[r2SCAN+rVV10] ZnSr3ON2 (1 1 0) in P4/mmm: ionisation energy = 2.96 eV
[r2SCAN+rVV10] In4HgAs4Se (11-23) in R3m: surface energy = 0.68 J/m2
[r2SCAN+U] FeMnY2O6 in P21/c: density ρ = 5.65 g/cm3, decomposition energy (negative if stable) = 20 meV atom⁻¹
[r2SCAN+rVV10] Cu2GaAlTe4 in I-4: particle elongation (Gibbs–Wulff construction) = 1.173, equilibrium morphology flatness = 1, percentage of total facet area from the dominant form in the equilibrium morphology = 43 %, ⟨γ⟩_Wulff = 0.54 J/m2, ΔEf (5 nm particle) = -0.240 eV per atom, Wulff shape sphericity Ψ = 0.93
[HSE06, as a correction to r2SCAN+rVV10] AlHg2CuTe4 (0 1 0) in Pmn21: HSE06 depth of the valence band maximum below the vacuum level = 5.22 eV, HSE06 electron affinity = 4.20 eV
[r2SCAN] AgO in P42/nbc: formation energy per atom = 0.19 eV per atom [observed: AgO (P21/c): formation enthalpy -12 kJ/mol (at 298 K)]
[the study of a defect (r2SCAN+rVV10, against HSE06's band edges)] LiCaSb in F-43m, interstitial H: energy of formation of the defect with the Fermi energy at the gap centre, in the growth limit that favours it = 1.97 eV
[r2SCAN+rVV10] Zr24P8H (1 0 -1) in P2: surface energy = 2.04 J/m2
[HSE06] Hf2La2O7 in Cmc21: calculated minimum direct energy gap = 5.71 eV, density ρ = 7.70 g/cm3, decomposition energy (negative if stable) = 67 meV atom⁻¹ [observed: Hf2La2O7 (pyrochlore, Fd-3m): density 7.84 g/cm³]
[r2SCAN+rVV10] EuSbO4 in P21/c: bulk modulus = 159 GPa
[r2SCAN] MoMn3Se6 in R-3: formation energy per atom = -0.66 eV per atom
[G0W0 with the Bethe-Salpeter equation (from r2SCAN)] ordered Hg0.125Zn0.875O2 in R-3: calculated optical bandgap at the G0W0/BSE level = 3.40 eV, calculated exciton binding energy included in the optical gap = 0.79 eV
[HSE06] Al2Ge2O7 in C2/c: calculated band gap = 5.69 eV
[r2SCAN] Cu3MnTi8 in P4/mmm: modulus of rigidity = 57 GPa, E = 148 GPa
[HSE06+D3] CuInSiTe4 in I-4: average volume per atom = 29.5 Å³ per atom
[r2SCAN] cubic FeGe (2 1 0): work function φ = 4.53 eV
[r2SCANh] AlHf2N MAX phase: average volume per atom = 15.6 Å³ per atom
[r2SCAN] Rh2ThPr in Amm2 (remark: 4f moments left out): net spin moment = 0.00 Bohr magnetons per atom
[r2SCAN] Li3MnO3 in P42/mnm: bulk modulus = 87 GPa
[PBEsol, at the ground state's structure] SrGd2O4 in Pnma: estimated depth of the Ce³⁺ 5d level below the conduction band edge = 0.30 eV
[r2SCAN+rVV10] HfY2S5 (0 0 1) in Pnma: E_vac − E_CBM (semilocal DFT) = 4.89 eV, semilocal IP = 6.40 eV
[r2SCAN] ZrRa2S4 (0 0 1) in Pnma: ionisation energy = 4.90 eV
[r2SCAN+U] V3Ga2O8 in C2/c: formation energy per atom = -2.36 eV per atom
[r2SCAN+rVV10] VRbN2 (1 0 1) in I-42d (remark: may be polar): surface energy = 1.36 J/m2
[r2SCAN] Sr4Ba3O7 in Immm: average volume per atom = 19.0 Å³ per atom
[r2SCAN] Zn11Ba in I41/amd: surface energy γ of the lowest-energy face in its most stable termination = 0.63 J/m2
[HSE06+D3] SnCdNa2S4 in I-4: calculated minimum direct energy gap = 3.08 eV, bandgap calculated with spin–orbit coupling (SOC) = 3.08 eV, density ρ = 3.35 g/cm3, decomposition energy (negative if stable) = 65 meV atom⁻¹
[r2SCAN] Ru2Y2Si2C in C2/m: net spin moment = 0.00 Bohr magnetons per atom
[the study of a defect (r2SCAN+rVV10, against HSE06's band edges)] Bi2GeS4 in R-3m, interstitial Co (Co_i): energy of formation of the defect with the Fermi energy at the gap centre, in the growth limit that favours it = 1.10 eV, interstitial E_f at EF = Eg/2 (elemental chemical potential) = 0.23 eV
[r2SCAN] Mo12ScGd7O48 in Cm (remark: the magnetic order is undecided): net spin moment = 0.10 Bohr magnetons per atom
[r2SCAN] Nb3Be3Ga2 in Cmcm, (010) surface (remark: on (010), next to Be and Nb): final-state energy for H2O dissociation onto adjacent sites (r2SCAN) = -2.92 eV
[PBEsol] IrTiGe (1 0 1) in Ima2: surface energy = 1.70 J/m2